Calculated properties

r2SCAN predicts that HfTi₂ (space group P6/mmm) has a B_0 of 116 GPa.

r2SCAN gives Be₄Cl₃F₅ (space group P1) a cell volume per atom of 16.1 Å³/atom.

HSE06 predicts that CaMg₂As₂ (space group P3̄m1) has a computed E_g (direct) of 2.46 eV.

In experiments on CuCrO2 (delafossite 3R, R-3m), the formation enthalpy is -670.8 kJ/mol (powder, 298 K, third-law analysis of literature emf data with measured heat capacity). r²SCAN+U predicts that copper(I) chromite (space group P6₃/mmc) has a formation energy of -1.75 eV atom⁻¹.

r2SCAN gives MoRe₂Se₄ (space group P1̄) a modulus of rigidity of 34 GPa and a Young's modulus E of 84 GPa.

HSE06, on r²SCAN+rVV10's cells gives Ga₄B₉N₉Se₄ (space group R3̄m) a ΔE_g (HSE06) at 1% in-plane tensile strain of -271 meV.

HSE06 predicts that MnVSe₂ (space group P3̄m1) has a computed E_g (direct) of 2.79 eV.

r²SCAN+rVV10 gives SrBiO₂Cl (space group C2/m) a volumetric mass density of 6.17 g cm⁻³, an energy above the lowest-energy combination of other phases of 23 meV atom⁻¹ and an energy of cohesion of 4.58 eV atom⁻¹.

PBE gives C14 Laves phase KAu2 (space group P63/mmc) a formation energy of -0.30 eV atom⁻¹.

r2SCAN gives La2MnAs2S (space group Pmmn) a magnetic moment of 0.00 μ_B/atom.

the Wannier-Mott model (on r²SCAN's masses and permittivity) gives RuSi4P4 (space group P1) a computed exciton binding energy included in the optical gap of 0.01 eV.

HSE06 predicts that CaBiO₂I (space group P2₁/m) has a computed E_g of 3.86 eV.